LDA gives the (010) surface of MnRh6Al5 (Cmmm) (6.3 Å film) (remark: doubtful: it includes the strain energy of another functional's geometry) a surface energy σ of 2.5 J m-2.

HISS predicts that the (11-20) surface of GeSi3C (R-3m) (3.6 Å film) has a vacuum work function of 4.3 eV.

vdW-DF3-opt2 gives a (10-10) film of Y3PdAl3Si2 (about 12 Å thick (on the ordered crystal's own axes)) a vacuum work function of 3.2 eV.

HSE06 gives La3NbO7 (Cmcm) an a-axis length of 11.13 Å, a lattice constant b of 7.569 Å, a lattice parameter c of 7.763 Å, a crystallographic density Dx of 6.315 g/cm3, a ⟨dNN⟩ of 2.150 Å and a La–neighbour distance averaged over the 4 closest atoms of 2.411 Å. When it is measured, a = 11.167, b = 7.629, c = 7.753 Å (diffraction, on the paper's own axes).